Simulation summary

Crystal  Symmetry  Case  Method  Remark  Result  observed
CaLi4As2  R-3m, No. 166  -  SevenNet-0 (machine-learned potential)  -  lowest optical phonon at the zone centre (negative if imaginary) 85.78 cm⁻¹  -
NaAuH2S2  Pm  -  r2SCAN  -  volume 17.4 Å³/atom  -
Ba2Zn3  R-3m, No. 166  -  MACE-MPA-0 (machine-learned potential)  -  shear modulus (Hill average) 7.08 GPa; Young's modulus (Hill average) 18.79 GPa; elastic constant C11 27.05 GPa; elastic constant C12 13.86 GPa; elastic constant C13 15.51 GPa; elastic constant C33 19.91 GPa  -
fcc Ir  -  -  HSE06  -  theoretical band gap 0.00 eV  band gap 0 eV (a metal, no gap)
In3Al3P4As2  P3m1  +1% biaxial strain in the (0001) plane  GFN1-xTB (tight binding)  -  energy relative to the unstrained cell 1.545 meV/atom; mean in-plane stress, positive in tension 1.104 GPa  -
CrSnO2  P63/mmc, No. 194  spiral magnetic structure, 90° turn angle  AM05  -  largest spin moment on one atom 2.836 μB; energy relative to the parallel start 1.708 meV per Cr atom  -
La4Au3Ga  Pmm2  -  r2SCAN+SOC  -  volume 27.7 Å³/atom  -
SrYF5  P4/mmm, No. 123  at the lattice parameters of SrLaF5  HSE06  -  theoretical band gap 8.06 eV  -
C4H2N4S4  C2/c, No. 15  at 6 GPa  DD-RSH-CAM  -  theoretical band gap 5.06 eV  -
Mn6NiBi2  P-62m, No. 189  -  HSE06  doubtful  net moment 0.05 μB/atom  -
InAl5P2As4  P3m1, No. 156  (0001) plane strained biaxially by -0.5%  r2SCAN  -  hole mass (harmonic mean over directions) 0.311 m_e; median energy of the optical transitions 4.874 eV; energy relative to the unstrained cell 0.628 meV/atom; mean in-plane stress, positive in tension -0.868 GPa  -
Fe2WCSn  P4/mmm, No. 123  (001) plane strained biaxially by +2%  HISS  -  net moment 0.84 μB/atom  -